{"compound": "TlAgCdTe3", "space_group": "Cm", "method": "HSE06", "calculated band gap [eV]": 0.2}
{"compound": "Ca2NiIrI", "space_group": "#187", "method": "HSE06", "calculated band gap [eV]": 0.0}
{"compound": "MgSnAsP", "space_group": "#9", "method": "r2SCANh", "calculated band gap [eV]": 1.8}
{"compound": "olivine-type magnesium thioaluminate", "measured": "band gap = 4.14 eV (single crystal, 300 K, optical energy gap)", "method": "r2SCAN+rVV10", "calculated band gap [eV]": 3.5}
{"compound": "Mg2HgTe3", "space_group": "Cc", "method": "HSEsol", "calculated band gap [eV]": 2.0}
{"compound": "Sc2GeO5", "space_group": "#38", "method": "DD-r2SCANH with spin-orbit coupling", "calculated band gap [eV]": 5.6}
{"compound": "MgGa2GeN4", "space_group": "#31", "method": "evGW0", "calculated band gap [eV]": 4.2}
{"compound": "GdCdSn", "space_group": "P-62m", "method": "r²SCAN", "calculated band gap [eV]": 0.0}